Simulation summary

Task: estimate the RS-DDH result for CsAuCdSe2 [Cmme].
Answer: calculated E_g^dir 3.484 eV

Q: What does hybrid DFT (HSE06) give for CaSrICl3 [R3m]?
A: The calculated E_g^dir is 5.425 eV.

Task: estimate the hybrid DFT (HSE06) result for BaNiO2 [Cmcm] (sheared by +2.4% between the [001] and [010] axes).
Answer: calculated E_g^dir 2.827 eV, energy relative to the unstrained structure 0.711 meV/atom and tangential stress 0.598 GPa

Q: What does DFT (LDA) give for RbCaSbI6 [P312] (remark: doubtful: it relaxed to a cell whose proportions differ from the given one's by over 8%)?
A: The calculated E_g^dir is 2.237 eV.

Q: What does HSEsol give for BeZn2S2Se [P3m1]?
A: The calculated E_g^dir is 3.017 eV.

Measurements on unstrained LiInTe2 (chalcopyrite, I-42d) find a band gap of 1.46 eV.
Task: estimate the GW (G₀W₀@HSE06) result for LiInTe2 [P-3m1] (-0.75% uniaxial strain along [11-20]).
Answer: calculated E_g^dir 1.682 eV

Q: What does B3PW91 give for CuHgGaTe3 [Cm]?
A: The calculated E_g^dir is 0.751 eV.

Q: What does HSE06+D3(BJ) give for TiPtS3Se [P3m1]?
A: The calculated E_g^dir is 0.762 eV.

Experimentally, InSb (cubic, F-43m) at ambient pressure has a band gap of 0.18 eV (300 K).
Q: What does hybrid DFT (HSE06) give for zinc-blende InSb [F-43m] (at 3 GPa)?
A: The calculated E_g^dir is 0.694 eV.

Task: estimate the B3PW91 result for Ca2NH [P-3m1].
Answer: calculated E_g^dir 3.252 eV

Task: estimate the hybrid DFT (HSE06) result for Cs2NaAsBr6 [Fm-3m].
Answer: calculated E_g^dir 3.438 eV

As measured, ScNbO4 (monoclinic wolframite-type, P2/c) has a band gap of 4.8 eV (powder, UV-vis diffuse reflectance).
Q: What does BLYP give for ScNbO4 [C2/m]?
A: The calculated E_g^dir is 3.548 eV.